Simulation summary

Formula & Space group & System & Method & Remark & Result & experiment \\
\hline
CaMnF6 & R-3 & (0001) biaxial strain, ε = +0.5% & HSE & - & lowest optical phonon at the zone centre (negative if imaginary) 53.41 cm⁻¹ & - \\
Ga3Al3TeSe2S3 & P31m & ε_biax = +2% in the (0001) plane, all other strains zero & HSE06+D3(BJ) & without LO-TO splitting & top optical phonon 423 cm⁻¹ & - \\
TiRh2Al & Fm-3m & - & GGA-PBEsol & - & volume 13.8 Å³ per atom & - \\
chalcopyrite copper gallium diselenide & - & at 2 gigapascals & PET-OMAD-S (machine-learned potential) & - & volume 20.9 Å³ per atom & CuGaSe2 (I-42d) at ambient pressure: volume 21.76 Å³/atom (293 K, diffraction) \\